Ba2 Se4 Si1 [P2_1/m]; PBE; computed minimum direct band gap 2.28 eV
Y2BiO4Cl [P4/mmm]; HSE06+D3; computed minimum direct band gap 3.48 eV; calculated density 5.95 g cm⁻³
Bi2 Cs2 Mg1 Sr1 [P2_1/m]; HSE06; computed minimum direct band gap 1.31 eV
N3 Na1 Si2 [Cmc2_1]; HSE06; computed minimum direct band gap 5.83 eV
Cl1 O1 Tl1 [Pmmn]; HSE06; computed minimum direct band gap 2.00 eV
Ba1 Mn2 O1 S2 [P4/mmm]; r2SCAN+rVV10; computed minimum direct band gap 1.41 eV
CsIOCl2 [Pba2]; HSE06; computed minimum direct band gap 2.66 eV
Bi1 Cl1 S1 [Pnma]; HSE06; computed minimum direct band gap 2.79 eV [experiment: band gap 1.89 eV (experimental value quoted from Springer Materials)]
Ca1 Na1 Sb1 [F-43m]; HSE06; computed minimum direct band gap 2.52 eV
Al2 As5 Ga2 In1 [C2]; HSE06; computed minimum direct band gap 1.81 eV
As1 Cs1 O6 S1 [Cmcm]; HSE06; computed minimum direct band gap 5.10 eV
I2 S1 Sr2 [P-3m1]; HSE06; computed minimum direct band gap 4.49 eV